Calculated properties

[PET-OMat-S (machine-learned potential)] FeScLa₂O₆ (Pm) (remark: without LO-TO splitting): highest phonon wavenumber at q = 0 (without LO–TO splitting) = 593 cm-1
[PBE] Lu2CrGa8 (P4/mmm): cell parameter a = 4.216 Å, lattice constant c = 11.32 Å
[r2SCAN+rVV10] In2Sb2PAs3 (Pmm2): calculated energy gap = 0.0 eV
[PET-OMAD-S (machine-learned potential)] InGa₃P₃Sb (Pmm2): mean atomic volume = 23 Å³ per atom
[vdW-DF2] FeNaKF₄ (I4mm), under 6 GPa pressure: magnetization M = 0.0 Bohr magnetons per atom
[PBE] Co₉Fe₄Y₃B₂ (P6/mmm): mean atomic volume = 13 Å³ per atom
[rev-vdW-DF2] MoPtTe₄ (P3̄m1): mean atomic volume = 26 Å³ per atom
[PBEsol] NiAs-type palladium antimonide, initially P63/mmc: mean atomic volume = 20 Å³ per atom; vs measured: volume = 20.10 Å³/atom (diffraction)
[GFN1-xTB (tight binding)] Ti₃NbO₈ (P2/m), (010) biaxial strain, ε = +1%: mean atomic volume = 10 Å³ per atom
[PBEsol] shandite Sn₂Ni₃S₂, (101̄0) biaxial strain, ε = -1%: mean atomic volume = 16 Å³ per atom; vs measured: unstrained Sn2Ni3S2 (R-3m): volume = 16.25 Å³/atom (diffraction)
[HSE06+D3(BJ)] Ti₂ZrHfO₈ (Pm), [010] axis strained uniaxially by +1.5%: calculated smallest valence-to-conduction band gap at the same k-point = 4.552 eV
[r2SCAN] GaIn₃P₄ (I422), under 0.5 GPa pressure: cell parameter a = 6.868 Å, lattice constant c = 6.830 Å, ρ = 5.547 g/cm3, mean distance to the closest neighbouring atom = 2.705 Å, mean bond length between the P site and its 2 nearest neighbours = 2.605 Å
[PBE+U] olivine CoMgSiO₄: magnetization M = 0.0 Bohr magnetons per atom
[PBE] PbSrBa₂O (P4/mmm), (001) biaxial strain, ε = +3.6%: cell parameter a = 5.704 Å, lattice constant c = 5.139 Å, ρ = 5.815 g/cm3, mean distance to the closest neighbouring atom = 2.936 Å, minimum first-shell distance around Pb = 3.839 Å, maximum first-shell bond length around lead = 4.033 Å
[PBEsol] AlGaIn₂O₆ (Cm), (100) biaxial strain, ε = -3.6%: strain-induced change in total energy = 20.13 meV atom⁻¹, average in-plane normal stress (+ tensile, − compressive) = -7.710 GPa
[PBE] Ni₃Co₄Mn (P4̄m2), uniaxially strained by +2% along [001], zero transverse strain: mean distance to the closest neighbouring atom = 2.494 Å, minimum first-shell distance around Mn = 2.513 Å, maximum first-shell bond length around manganese = 2.572 Å
[PET-OMat-S (machine-learned potential)] strontium gallium tantalate (Sr₂GaTaO₆) (Fm3̄m), (110) biaxial strain, ε = +3%: strain-induced change in total energy = 20.59 meV atom⁻¹, average in-plane normal stress (+ tensile, − compressive) = 8.252 GPa
[PBEsol] hcp cadmium metal, under 6 GPa pressure: average DOS within approximately ±0.2 eV of the Fermi level = 0.196 states/eV per atom, average Fermi velocity = 14.32 10⁵ m/s
[PBE] PdSeS (Pca2₁), +3.38% shear deformation between [010] and [001]: calculated energy gap = 0.0 eV; vs measured: unstrained PdSeS (alloy, Pbca): band gap = 0.65 eV
[rev-vdW-DF2] NbWSi4 (C2/m), +0.75% uniaxial strain along [010]: calculated energy gap = 0.0 eV
[PBEsol] Ga₂PSb (P4̄m2): mean atomic volume = 24 Å³ per atom
[SCAN] AgBGe (P6₃/mmc): average DOS within approximately ±0.2 eV of the Fermi level = 0.139 states/eV per atom
[PBEsol+D3(BJ)] enargite Cu₃AsS₄, (001) biaxial strain, ε = -1.6%: strain-induced change in total energy = 4.603 meV atom⁻¹, average in-plane normal stress (+ tensile, − compressive) = -2.701 GPa
[LDA] Ga₅BAs₆ (P3m1): ΔEf = -0.2 eV per atom